Calculated properties

[DFT-PBEsol] BaNiSi2 (space group R3m): elastic Debye temperature = 336.1 K
[mBEEF] Sn2Sb2Te5 (space group P-3m1): hole mass (harmonic mean over directions) = 0.108 m_e
[PBEsol+D3] CuLaBaS2Se (space group Cmcm): hole mass (harmonic mean over directions) = 0.644 m_e
[DFT-PBEsol] NiPtCoMn (space group Pmmm) (remark: without LO-TO splitting): highest zone-center phonon frequency = 269 cm⁻¹
[DFT-PBEsol] RhW3 (space group Pm-3m) (remark: without LO-TO splitting): highest zone-center phonon frequency = 226 cm⁻¹
[SevenNet-l3i5 (machine-learned potential)] BaCoRhGe2 (space group I-4m2): volume = 21 Å³ per atom
[DFT-HSE06] Ba2CaWO6 (space group C2/m): calculated smallest direct gap = 4.360 eV [experiment: Ba2CaWO6 (I4/m): optical gap 3.6 eV (at room temperature, from the onset of optical absorption)]
[SevenNet-l3i5+D3(BJ) (machine-learned potential)] Al5PAsSb3 (space group Imm2): volume = 26 Å³ per atom
[DFT-r2SCAN] Zn2Li2Ca (space group I4/mmm), in the CaCu2Zn2 lattice (remark: without LO-TO splitting): highest zone-center phonon frequency = 444 cm⁻¹
[optB86b-vdW] Pd2MgSb (space group Immm): density of states within about 0.4 eV of the Fermi level = 0.323 states/eV per atom
[r2SCAN+D3(BJ)-ATM] PdPt4 (space group R-3m): volume = 15 Å³ per atom
[PBE0] Zn4Cd2MgO7 (space group Cm): calculated smallest direct gap = 3.159 eV
[TASK] K6B2Sb3As (space group P1): calculated band gap = 2.3 eV
[DFT-HSE06] BiAuOTe (space group Cmme), pressurized to 4.5 GPa: calculated band gap = 0.4 eV
[DFT-HSE06] MgRh2Ca2 (space group Immm): formation energy = -0.5 eV per atom
[DFT-HSE06] Al6N2P3As (space group P3m1): volume = 17 Å³ per atom